GGA-PBE predicts that chlorine replacing selenium (ClSe) in cubic PdSe₂ (6.25% Cl doping) has a lattice parameter a of 6.260 angstrom, an average distance from the dopant site to its 4 nearest neighbors of 2.749 angstrom and a change in average atomic volume of -0.424 %.
GGA-PBEsol predicts that MgZnO2 in Pmn21 (under +2% of biaxial strain in the (001) plane ({0001} on the underlying hexagonal axes)) has a lattice parameter a of 3.334 angstrom, a unit-cell parameter b of 5.719 angstrom and a lattice constant c of 5.047 angstrom.
PBE+D3(BJ) gives phosphorus replacing tellurium (PTe) in 1T-RhTe₂ (1 of 18 replaced) a lattice parameter a of 3.900 angstrom, a lattice constant c of 5.272 angstrom, an average distance from the dopant site to its 3 nearest neighbors of 2.291 angstrom and a change in average atomic volume of -0.694 %.
GGA-PBEsol predicts that B27 TiSi has a lattice parameter a of 6.459 angstrom, a unit-cell parameter b of 3.626 angstrom, a lattice constant c of 4.968 angstrom, a ρ of 4.336 g/cm^3, an average nearest-neighbor distance ⟨dNN⟩ of 2.470 angstrom and a closest atom–atom distance of 2.394 angstrom. Experiment gives it a = 6.55, b = 3.64, c = 4.99 Å (published cell of synthetic TiSi, on the paper's own axes) and a density of 4.34 g/cm³ (FeB type).
GGA-PBEsol gives beta-ZrSi in Cmcm, No. 63 a lattice parameter a of 3.731 angstrom, a unit-cell parameter b of 9.886 angstrom and a lattice constant c of 3.745 angstrom. When it is measured, a = 3.752, b = 9.9, c = 3.749 Å (powder, Debye-Scherrer X-ray diffraction, on the paper's own axes).
GGA-PBE gives Cd₂HgS₃ in P3m1, No. 156 a lattice parameter a of 4.206 angstrom and a lattice constant c of 10.29 angstrom.
GGA-PBE gives Zn substituting for Al in Ti3Nb3Al2C4 in P-3m1 (16.7% Zn) a lattice parameter a of 3.108 angstrom, a lattice constant c of 18.90 angstrom, an average distance from the dopant site to its 12 nearest neighbors of 3.005 angstrom and a change in average atomic volume of 0.112 %.
GGA-PBE gives Ge₃C in P-3m1, No. 164 a lattice parameter a of 3.664 angstrom and a lattice constant c of 12.24 angstrom.
GGA-PBEsol predicts that θ-Al2Cu in I4/mcm has a lattice parameter a of 5.998 angstrom and a lattice constant c of 4.829 angstrom. In experiments on it, a = 6.054, c = 4.894 Å (θ, tetragonal).
GGA-PBE gives YSc₂AlN₄ in P2, No. 3 a lattice parameter a of 5.494 angstrom, a unit-cell parameter b of 6.582 angstrom and a lattice constant c of 5.505 angstrom.
GGA-PBEsol gives Sb substituting for Si in 2H-SiC in P63mc (under -0.75% of biaxial strain in the (0001) plane, 12.5% Sb) a lattice parameter a of 3.052 angstrom, a lattice constant c of 5.233 angstrom, an average distance from the dopant site to its 4 nearest neighbors of 2.060 angstrom and a change in average atomic volume of 3.198 %.
GGA-PBEsol gives selenium replacing tellurium (SeTe) in a sheet of HfSiTe (+0.5% in-plane biaxial strain, 1 in 8 substituted) a lattice parameter a of 3.636 angstrom, a vertical distance between the top and bottom atoms of 6.915 angstrom, an average distance from the dopant site to its 4 nearest neighbors of 2.744 angstrom and a relative variation of the area per atom of 0.000 %.
PBE+D3(BJ) predicts that bismuth replacing tin (BiSn) (site 2 of 2) in TiSn₃Se₈ in P-3m1, No. 164 (1 of 9 replaced) has a lattice parameter a of 3.778 angstrom, a lattice constant c of 23.69 angstrom, an average distance from the dopant site to its 6 nearest neighbors of 2.842 angstrom and a change in average atomic volume of 0.634 %.
GGA-PBE predicts that Pb₅S₄Te in R-3m, No. 166 has a lattice parameter a of 4.321 angstrom, a lattice constant c of 52.96 angstrom, a ρ of 7.513 g/cm^3, an average nearest-neighbor distance ⟨dNN⟩ of 3.034 angstrom and a closest atom–atom distance of 3.008 angstrom.
GGA-PBE predicts that SiO₂ in Pna2₁, No. 33 has a lattice parameter a of 5.137 angstrom, a unit-cell parameter b of 7.130 angstrom and a lattice constant c of 5.097 angstrom.
GGA-PBE predicts that I substituting for S in a sheet of GeS (1 in 16) has a lattice parameter a of 3.663 angstrom, a unit-cell parameter b of 4.465 angstrom, a vertical distance between the top and bottom atoms of 3.036 angstrom, an average distance from the dopant site to its 3 nearest neighbors of 3.006 angstrom and a relative variation of the area per atom of 1.120 %.